Calculated properties

With GGA-PBE, we obtain for ScGaO3 [R32] (at 16 GPa) (remark: doubtful) a hole mass (harmonic mean over directions) of 2.485 m_e.

With PBEsol+D3(BJ), we obtain for As2Sb2Se3Te3 [Cm] (remark: doubtful: the gap is so narrow that the bands may be crossed or inverted) a calculated smallest direct gap of 0.113 eV.

Calculations on CuPt-ordered InGaP2 [R3m] (at 0.5 GPa) with GFN1-xTB (tight binding) yield a volume of 24 Å³ per atom.

With r²SCAN, we obtain for CrNi2P2O8 [P21/c] a magnetic moment of 0.0 μB per atom.

Calculations on Sn2GeSiO8 [Cmmm] (+3% biaxial strain in the (001) plane) with GGA-PBE yield a lattice constant a of 6.619 Å, a lattice constant b of 6.765 Å, a lattice constant c of 5.964 Å, a density of 5.797 g/cm³, a mean distance to the nearest neighbour of 1.909 Å and a shortest distance from Sn to its first shell of neighbours of 2.042 Å.

With optB86b-vdW, we obtain for Cd2OS [P3m1] (+1.2% biaxial strain in the (0001) plane) a calculated band gap of 0.0 eV.

Calculations on TiSi [Cmmm] (-1.5% biaxial strain in the (001) plane) with optB88-vdW yield a density of states within about 0.2 eV of the Fermi level of 0.568 states/eV per atom, an energy relative to the unstrained cell of 3.559 meV/atom and a mean in-plane stress, positive in tension of -2.657 GPa.

With PBE+D3(BJ), we obtain for Sn4ZrSe10 [P-3m1] (remark: doubtful) a lattice constant c of 30.08 Å.

With GGA-PBEsol, we obtain for FePt2Ni5 [P4/mmm] (-1.5% biaxial strain in the (001) plane) a lattice constant a of 5.032 Å, a lattice constant c of 3.672 Å, a density of 13.21 g/cm³, a mean distance to the nearest neighbour of 2.512 Å, a shortest distance from Ni to its first shell of neighbours of 2.507 Å and a longest distance from Ni to its first shell of neighbours of 2.561 Å.

Calculations on ZrNb2TaSi8 [C222] (+3.6% biaxial strain in the (001) plane) with PET-OMAD-S (machine-learned potential) yield a volume of 16 Å³ per atom.

With GGA-PBE, we obtain for GaZn [P-6m2] (remark: doubtful: it relaxed to a cell whose proportions differ from the given one's by over 8%) a volume of 17 Å³ per atom.

With PET-OMat-S (machine-learned potential), we obtain for In2Ga2P3Sb [Amm2] (remark: without LO-TO splitting) a highest zone-center phonon of 313 cm⁻¹.

With GGA-PBEsol, we obtain for zinc blende GaAs [F-43m] a bulk modulus of 69 GPa. Experimentally, it has a bulk modulus of 75.5 GPa.

With GGA-PBE, we obtain for ordered Sn0.25Ge0.75 [P-4m2] a density of states within about 0.2 eV of the Fermi level of 0.048 states/eV per atom.

Calculations on W3ReS5Se3 [P3m1] with PBE+D3(BJ) yield a formation energy of -0.7 eV per atom.

With MS2, we obtain for AgSb2Au [Cmmm] a density of states within about 0.2 eV of the Fermi level of 0.389 states/eV per atom and a mean Fermi velocity of 12.29 10⁵ m/s.

Calculations on WMoGeSi3 [Cm] with MS2 yield a density of states within about 0.2 eV of the Fermi level of 0.094 states/eV per atom.

Calculations on Co3Cu2 [C2/m] (-0.8% biaxial strain in the (100) plane) with MEAM (force field) yield a volume of 11 Å³ per atom.

Calculations on AgCuNiSn [F-43m] (+0.5% biaxial strain in the (001) plane) with GGA-PBE yield a density of states within about 0.2 eV of the Fermi level of 0.417 states/eV per atom, a mean Fermi velocity of 8.008 10⁵ m/s and an energy relative to the unstrained cell of 0.034 meV/atom.

With r²SCAN, we obtain for YInN2 [Pmmn] (remark: doubtful: it includes the strain energy of another functional's geometry) an energy relative to the Cmmm order of -14.53 meV/atom.

With GGA-PBE, we obtain for NbMoN2 [P-3m1] (remark: without LO-TO splitting) a highest zone-center phonon of 578 cm⁻¹.

Calculations on MnPdPtNi [Pmmm] (at 8 GPa) with GGA-PBE yield a lattice constant a of 3.658 Å, a lattice constant b of 3.803 Å, a lattice constant c of 3.835 Å, a density of 12.92 g/cm³, a mean distance to the nearest neighbour of 2.639 Å and a shortest distance from Pt to its first shell of neighbours of 2.639 Å.

Calculations on Zr5C2N3 [R-3m] with r²SCAN yield a calculated band gap of 0.0 eV.

Calculations on ordered Ta0.5Nb0.5C [P-6m2] (-2.4% biaxial strain in the (0001) plane) with PW91 yield a density of states within about 0.2 eV of the Fermi level of 0.775 states/eV per atom, a mean Fermi velocity of 3.560 10⁵ m/s, an energy relative to the unstrained cell of 27.03 meV/atom and a mean in-plane stress, positive in tension of -15.52 GPa.

Calculations on zinc blende ZnS [F-43m] (+4.5% shear strain between [110] and [001]) with WC (remark: without LO-TO splitting) yield a highest zone-center phonon of 293 cm⁻¹. In the lab, unstrained ZnS (F-43m) shows a highest zone-centre phonon of 278 cm⁻¹ (at 16 K, by Raman scattering).

Calculations on V2WTiO8 [Pm] with LDA+U yield a density of states within about 0.4 eV of the Fermi level of 0.173 states/eV per atom, a spin polarisation near the Fermi level of 53.76 % and a largest spin moment on one atom of 1.713 μB.

With GFN1-xTB (tight binding), we obtain for ordered Si0.5Ge0.5 [Pmma] (+1.2% biaxial strain in the (100) plane) (remark: without LO-TO splitting) a highest zone-center phonon of 424 cm⁻¹. As measured, Si0.5Ge0.5 (diamond-type random alloy, Fd-3m) has a highest zone-centre phonon of 490 cm⁻¹ (film, 300 K, Raman scattering).

With GGA-PBE, we obtain for κ-Co3AlC [Pm-3m] a bulk modulus of 234 GPa.

Calculations on CdCoAl4 [Pmma] with GGA-PBE yield a density of states within about 0.4 eV of the Fermi level of 0.350 states/eV per atom.

With PW91, we obtain for wurtzite ZnO [P63mc] (-1% uniaxial strain along [1-100]) an electron effective mass of 0.16 electron masses. As measured, unstrained ZnO (P63mc) has an electron mass of 0.24 m_e (298 K).

Calculations on As4O3S3 [C2] with PBE+D3(BJ) yield a mean distance from the As site to its first shell of neighbours of 1.837 Å.

Calculations on LaRu3Si2 [P6/mmm] (-1.2% biaxial strain in the (0001) plane) with GGA-PBEsol yield a calculated band gap of 0.0 eV. Measurements on unstrained LaRu3Si2 (phase not stated) find a band gap of 0 eV (a metal, no gap).